Computed values

compound & symmetry & system & experiment & functional & remark & result \\
\hline
La6InSn2 (10-10) surface & #189 & 22.6 Å thick layer & - & SG4 & - & density of states within about 0.2 eV of the Fermi level 1.504 states/eV per atom \\
TaSiP (100) surface & #129 & 8.5 Å thick layer & - & HSE06 & doubtful: it includes the strain energy of another functional's geometry & surface energy 2.2 J/m² \\
HfTiB4 (100) surface & #119 & 9.5 Å thick layer & - & PBEsol & - & surface energy 4.0 J/m² \\
Sc3Ag4Ge2 & #157 & - & - & r2SCAN+SOC & - & density of states within about 0.4 eV of the Fermi level 0.441 states/eV per atom \\
HfPdCu (110) surface & #107 & 9.5 Å thick layer & - & r2SCAN+SOC & - & density of states within about 0.2 eV of the Fermi level 0.456 states/eV per atom \\
Hf2MoPd & Fm-3m & neutral Hf-on-Mo antisite, 32-atom cell & - & r2SCAN & - & mean outward shift of the defect site's first shell of neighbours 0.071 Å; largest shift of a host atom 0.071 Å \\
Y6BSe3S2 (010) surface & #12 & 17.6 Å thick layer & - & HISS & - & calculated band gap 0.0 eV \\
V8Ru (110) surface & #139 & 6.3 Å thick layer & - & MS-PBEl & doubtful: it includes the strain energy of another functional's geometry & surface energy 3.0 J/m² \\
RuCo4Ni3 (110) surface & #25 & 4.1 Å thick layer & - & PBEsol & - & surface energy 2.4 J/m² \\
Cu3PSe4 & Pmn21 & Zr substituting for Cu (site 1 of 2), 1 in 12 & undoped Cu3PSe4 (Pmn21): band gap 1.35 eV (optical band gap) & HSE06 & doubtful & calculated widest gap near the Fermi level 0.491 eV \\
EuAu2Ge2 (100) surface & #139 & 4.4 Å thick layer & - & r2SCAN & - & net magnetic moment 1.4 μB per atom \\
Sr3Al3Si2NbO14 & #150 & - & - & DD-PBE0 & - & calculated band gap 6.9 eV \\
BeHgZn2S4 (11-20) surface & #160 & 3.8 Å thick layer & - & HSE06 & - & calculated band gap 3.6 eV \\
InAlAsSb & P3m1 & Sn substituting for In (next to 1 As and 3 Sb), 1 in 8 & - & HSE06 & - & calculated widest gap near the Fermi level 0.479 eV; calculated gap between filled and empty levels 0.000 eV \\
B2 CoAl & - & substitutional In impurity at the Al site, 1 in every 16 substituted & - & rev-vdW-DF2 & doubtful: it includes the strain energy of another functional's geometry & substitution energy 2.2 eV \\
Rb2Te5 (110) surface & #12 & 13.5 Å thick layer & - & GW (G0W0@r2SCAN) & - & calculated band gap 2.0 eV \\